We ran r2SCAN meta-GGA on trigonal CaCd2Sb2 (P-3m1) (under an applied pressure of 2 GPa) (remark: doubtful) and found that its mean electronic relative permittivity is 13.29, its mean lattice thermal conductivity at 300 K is 2.581 W/(m K), its lattice thermal conductivity across the c axis at 300 K is 2.729 W/(m K), its lattice thermal conductivity along the c axis at 300 K is 2.284 W/(m K), its mean lattice thermal conductivity at 300 K with a single isotope of each element is 2.595 W/(m K) and its long-wavelength refractive index (mean over directions) is 3.645. In the lab, CaCd2Sb2 (P-3m1) at ambient pressure shows a thermal conductivity of 1.06 W/(m K) (295 K, less the electrons' part, measured total less a negligible Wiedemann-Franz part).
We ran HSE06 hybrid DFT on cubic NaLaAuSb (F-43m) (lattice parameters set to NaLaAuBi values) and found that its computed band gap is 0.48 eV.
When Zn2SSe (R3m) (+2% biaxial strain in the (0001) plane) is calculated with optB88-vdW, the energy relative to the unstrained cell is 6.431 meV/atom and the mean in-plane stress, positive in tension is 2.421 GPa.
When In2Ga2AlN5 (R3m) is calculated with DFT (PBEsol), the bulk modulus is 163 GPa.
When tetragonal BeAg2TiS4 (I-42m) (under uniaxial strain of -3% in the [100] direction, other dimensions fixed) is calculated with DFT (PBEsol), the energy relative to the unstrained cell is 5.245 meV/atom and the uniaxial stress, positive in tension is -2.896 GPa.
We ran HSE06 hybrid DFT on MoW3O12 (Pm) and found that its lattice constant a is 3.923 Å, its lattice constant b is 7.390 Å, its lattice constant c is 7.680 Å, its density is 6.261 g/cm³, its mean distance to the nearest neighbour is 1.776 Å and its β of the conventional cell is 90.00 °.
We ran PET-OMat-S (machine-learned potential) on SnGe4C7 (P3m1) and found that its volume is 11.6 Å³ per atom.
When CdIn4P4S (R3m) is calculated with PET-OMAD-S (machine-learned potential), the shear modulus (Hill average) is 28.54 GPa, the Young's modulus (Hill average) is 74.18 GPa, the elastic constant C11 is 106.9 GPa, the elastic constant C12 is 41.63 GPa, the elastic constant C13 is 35.86 GPa and the elastic constant C33 is 114.8 GPa.